PET-MAD-S 1.6 (machine-learned potential) predicts that LiLa4CuO8 (space group Cmmm, No. 65) (+0.8% [100] uniaxial strain) has a V/N of 13 Å³ per atom. When unstrained LiLa4CuO8 (Cmmm) is measured, the volume is 12.96 Å³/atom (diffraction). GGA-PBEsol predicts that Al2NP (space group P-6m2, No. 187) has a theoretical Eg^dir of 1.175 eV. GGA-PBE gives AlYO3 (space group P3m1) (-1% biaxial strain in the (0001) plane) a strain-induced change in total energy of 2.353 meV/atom and an average in-plane stress (σxx + σyy)/2 (tensile > 0) of -2.969 GPa. GGA-PBE predicts that PbHfO3 (lead hafnate) (space group Amm2, No. 38) has a theoretical Eg^dir of 2.881 eV. When PbHfO3 (perovskite, Pbam) is measured, the band gap is 3.4 eV (optical measurement). GGA-PBEsol predicts that ordered Ta0.25Nb0.75C (space group Imm2, No. 44) has a V/N of 11 Å³ per atom. GGA-PBEsol predicts that NaOH (sodium hydroxide) (space group Pbcm, No. 57) has a V/N of 10 Å³ per atom. Measurements on NaOH (P21/m) find a volume of 10.98 Å³/atom (diffraction). DFT-LDA gives a free-standing 2D crystal of C (carbon) (isotropic in-plane strain of +3%) a theoretical band gap Eg of 0.0 eV. GGA-PBE gives iridium triantimonide skutterudite (using the CoSb3 cell parameters) an average nearest-neighbor distance of 2.578 angstrom and a mean bond length between the Ir site and its 6 nearest neighbours of 2.578 angstrom. r2SCAN+SOC gives ZrTa2 (space group Fmmm, No. 69) a DOS at EF of 1.447 states/eV per atom and a mean Fermi speed of 4.021 10⁵ m/s. DFT-LDA predicts that ordered Ge0.1Si0.9 (space group R3m, No. 160) (-1.5% biaxial strain parallel to (0001)) has a strain-induced change in total energy of 6.428 meV/atom and an average in-plane stress (σxx + σyy)/2 (tensile > 0) of -3.458 GPa. rev-vdW-DF2 gives ScNi6AsP3 (space group P-6m2, No. 187) (-2.4% [0001] uniaxial strain) a V/N of 12 Å³ per atom. DFT-LDA predicts that Ti2NiCu (space group P21/m) has a shortest Cu–neighbor distance in the first coordination shell of 2.488 angstrom and a longest center-to-vertex distance in the Cu coordination polyhedron of 2.617 angstrom. r2SCAN meta-GGA gives Y6TaNbO14 (space group C2/m, No. 12) (+0.75% biaxial strain parallel to (010)) a hole effective mass mh* harmonically averaged over directions of 1.750 m_0. GGA-PBEsol gives alpha2-trititanium aluminide (-1.5% biaxial strain parallel to (0001)) a strain perpendicular to the (0001) plane of 0.862 %. revPBE gives rutile titania (space group P42/mnm, No. 136) (-1% biaxial strain parallel to (001)) a V/N of 11 Å³ per atom. In the lab, unstrained TiO2 (P42/mnm) shows a volume of 10.41 Å³/atom (diffraction). optB88-vdW gives HfNbSi2C4 (space group P3m1, No. 156) (-1.5% [0001] uniaxial strain) a DOS near EF (about ±0.4 eV) of 0.271 states/eV per atom, a strain-induced change in total energy of 2.265 meV/atom and a uniaxial stress σ (positive in tension) of -3.666 GPa. GGA-PBEsol predicts that HfZrTi2Si4 (space group Pm, No. 6) (+2.25% biaxial strain parallel to (010)) has a DOS near EF (about ±0.2 eV) of 0.326 states/eV per atom, a strain-induced change in total energy of 13.08 meV/atom and an average in-plane stress (σxx + σyy)/2 (tensile > 0) of 5.790 GPa. mBJ predicts that ordered Ga0.2In0.8N (space group R3m, No. 160) has a hole effective mass mh* harmonically averaged over directions of 0.262 m_0. GGA-PBEsol gives ordered Zr0.25Ti0.75O2 (space group C222, No. 21) (+3% [001] uniaxial strain) a V/N of 12 Å³ per atom. DFT-LDA predicts that ScPb2NbO6 (space group Pmm2, No. 25) (+0.8% [010] uniaxial strain) has a strain-induced change in total energy of 0.595 meV/atom and a uniaxial stress σ (positive in tension) of 1.772 GPa. rev-vdW-DF2 gives GeSi2N4 (space group Imma, No. 74) ([010], [001] shear strain component = +1.12%) a theoretical band gap Eg of 1.9 eV. GGA-PBEsol gives rock-salt cerium phosphide (remark: without LO-TO splitting) a highest optical phonon frequency at Γ of 270 cm^-1. GGA-PBEsol predicts that Pr2CoTiO6 (space group Fm-3m) has a magnetic moment of 0.5 μ_B/atom. PBE+U gives BaCaCr2O6 (space group P4/mmm) (remark: not the ground state) a theoretical band gap Eg of 0.0 eV.